Calculated properties

Within r2SCAN, cubic magnesium platinum telluride MgPtTe (space group F-43m, #216) is found to have a resistivity ρ at 300 K of 42.5 μΩ·cm.

Within r2SCAN, hexagonal zirconium technetium arsenide Zr6TcAs2 (space group P-62m, #189) is found to have a decomposition energy ΔE_d (compound minus competing phases) of 57 meV/atom and an electronic DOS g(E_F) of 0.94 per eV per atom.

trigonal cesium thallium vanadium oxide Cs2Tl2V2O7 (space group P-3m1, #164) was studied in the study of doping limits (r2SCAN, against HSE06's band edges), where its n-type doping limit below the CBM equals 0.24 eV.

Within r2SCAN+rVV10, B1 ScN is found to have an electron density-of-states effective mass of 0.73 m0, an electron effective mass in the lightest direction of 0.24 m0, a heaviest principal electron mass of 0.24 m0, a CB to CB+1 separation ΔE at the CBM k-point of 4.89 eV, a m*_DOS,h of 0.97 m0 and a minimum eigenvalue of the hole effective-mass tensor of 0.42 m0.

Within r2SCAN+rVV10, LaI (space group R-3m) is found to have an atomic volume of 33.2 Å³/atom. As measured, LaI (P63/mmc) has a volume of 32.46 Å³/atom (diffraction).

Within r2SCAN+rVV10, hexagonal barium molybdenum arsenide BaMo2As2 (space group P-6m2, #187) is found to have a theoretical E_gap of 0.00 eV.

Within PBEsol, of the electrons alone, at long wavelengths, cubic Li3Al3(BO3)4 (space group I-43d, #220) is found to have a refractive index (RI) of 1.520 and a birefringence δ of 0.000.

tetragonal AuPF2 (space group I-42d, #122) was studied in r2SCAN+rVV10, where its atomic volume equals 23.4 Å³/atom.

rhombohedral KScP2O7 (space group R3m, #160) was studied in r2SCAN, where its formation energy per atom equals -2.83 eV atom⁻¹.

orthorhombic Ti-Nb compound TiNb3 (space group Cmcm, #63) was studied in linear response in PBEsol, where its electron-phonon interaction constant λ equals 1.21.

Within HSE06+D3, of the electrons alone, at long wavelengths, hexagonal GeTe (space group P63mc, #186) is found to have a birefringence δ of 0.822 and a refractive index (RI) of 2.887. In the lab, GeTe (R3m) shows a refractive index of 6 (polycrystal, 298 K, zero-frequency limit, electronic part only).

cubic lithium radium fluoride LiRaF3 (space group Pm-3m, #221) was studied in r2SCAN, where its optical dielectric constant equals 2.55, its min. optical phonon freq. (Γ point) equals 134 cm⁻¹ and its top of the phonon spectrum at Γ with the LO–TO correction applied equals 467 cm⁻¹.